Computed values

Task: estimate the PBE+D3(BJ) result for brucite MgH2O2 (P-3m1) (remark: without LO-TO splitting).
Answer: ω_max(Γ) 3749 1/cm
In experiments on it, the highest zone-centre phonon is 3698 cm⁻¹ (brucite, A2u O-H stretch, IR-active).

Task: estimate the PET-MAD-S 1.6 (machine-learned potential) result for trigonal ordered In₀.₅Al₀.₅Sb (P3m1, #156) (+0.75% uniaxial deformation along [112̄0]) (remark: without LO-TO splitting).
Answer: ω_max(Γ) 310 1/cm

Q: What does AM05 give for cubic MgHfO₃ (Pm3̄m, #221) (remark: without LO-TO splitting)?
A: The ω_max(Γ) is 665 1/cm.

Task: estimate the r²SCAN result for 2H-GaAs (remark: without LO-TO splitting).
Answer: ω_max(Γ) 266 1/cm
When GaAs (P63mc) is measured, the highest zone-centre phonon is 267 cm⁻¹ (nanostructure, Raman scattering at room temperature).

Q: What does PET-OMat-S (machine-learned potential) give for tetragonal La₂RuAlO₆ (P4/mmm, #123) (remark: without LO-TO splitting)?
A: The ω_max(Γ) is 725 1/cm.

Task: estimate the PBE result for Fe3In (Pm-3m) (remark: without LO-TO splitting).
Answer: ω_max(Γ) 257 1/cm

Task: estimate the PBEsol result for trigonal ordered In₀.₅Sc₀.₅N (P3m1, #156) (lattice fixed to that of InAlN₂) (remark: without LO-TO splitting).
Answer: ω_max(Γ) 685 1/cm

Task: estimate the PBEsol result for trigonal ordered Ge₀.₆₂₅Si₀.₃₇₅ (P3m1, #156) (remark: without LO-TO splitting).
Answer: ω_max(Γ) 472 1/cm